Computed values

SrLaYAg [P4mm] was studied in DFT-PBEsol, where its V/N equals 31 A^3/atom.
Within DFT (LDA), AgGaSiSe4 [I-4] is found to have a V/N of 23 A^3/atom.
Within r2SCAN+SOC, SrBi2S6 [P-31m] (+2% uniaxial strain along [1-100]) is found to have a V/N of 28 A^3/atom.
Within DFT-PBEsol, HfZrAu2Al2 [Amm2] (remark: doubtful: it relaxed to a cell whose proportions differ from the given one's by over 8%) is found to have a V/N of 18 A^3/atom.
Within HISS, Ag2MgGeS2Te2 [Fmm2] is found to have a V/N of 27 A^3/atom.
Mo3Rh [Immm] was studied in r2SCAN+SOC, where its V/N equals 15 A^3/atom.
BaZnGe [P63/mmc] (+1.6% biaxial strain in the (0001) plane) was studied in DFT-PBEsol, where its V/N equals 27 A^3/atom. Measurements on unstrained BaZnGe (P63/mmc) find a volume of 27.68 Å³/atom (diffraction).
LaSc5N6 [P-3m1] was studied in PET-MAD-S 1.6 (machine-learned potential), where its V/N equals 12 A^3/atom.
Within DFT (LDA), P [Amm2] (+2% biaxial strain in the (001) plane) is found to have a V/N of 19 A^3/atom. Measurements on unstrained P (Cmce) find a volume of 19.03 Å³/atom (293 K, diffraction).
Within r2SCAN+rVV10, HfTi2Ru [P4/mmm] is found to have a V/N of 17 A^3/atom.
Within DFT (r2SCAN), YScAg2S4 [Cmm2] is found to have a V/N of 21 A^3/atom.
Zr6Ti4ZnAg [I4/mmm] was studied in DFT-PBEsol, where its V/N equals 19 A^3/atom.
B3 BeS (+1% biaxial strain in the (110) plane) was studied in DFT-PBEsol, where its V/N equals 14 A^3/atom.
Within DFT-PBEsol, Li7O2Cl3 [I4/mmm] is found to have a V/N of 12 A^3/atom.
Within optPBE-vdW, K [Im-3m] (+1% biaxial strain in the (001) plane) is found to have a V/N of 71 A^3/atom. In the lab, unstrained K (Im-3m) shows a volume of 75.62 Å³/atom (diffraction).
Within WC, SrAlO3 [Pm-3m] is found to have a V/N of 11 A^3/atom.
W2B [I4/mcm] was studied in hybrid DFT (HSE06), where its V/N equals 12 A^3/atom. In the lab, it shows a volume of 12.26 Å³/atom (diffraction).
RuRhPt4Al6 [I4/mmm] was studied in DFT (r2SCAN), where its V/N equals 14 A^3/atom.
Within DFT (LDA), TiMoSi3C5 [P3m1] is found to have a V/N of 11 A^3/atom.
Within PET-OMat-S (machine-learned potential), MgCu2SiSe4 [Pmn2_1] is found to have a V/N of 23 A^3/atom. In the lab, it shows a volume of 21.98 Å³/atom (293 K, diffraction).
Within rVV10, Sc2CF2 [P-3m1] is found to have a V/N of 13 A^3/atom.
Within DFT-PBEsol, chalcopyrite ZnSiAs2 (at 1.5 GPa) is found to have a V/N of 21 A^3/atom.
Within WC, Ga4P3Sb [Amm2] is found to have a V/N of 22 A^3/atom.
orthorhombic Ti3Sn was studied in PET-OMAD-S (machine-learned potential), where its V/N equals 17 A^3/atom.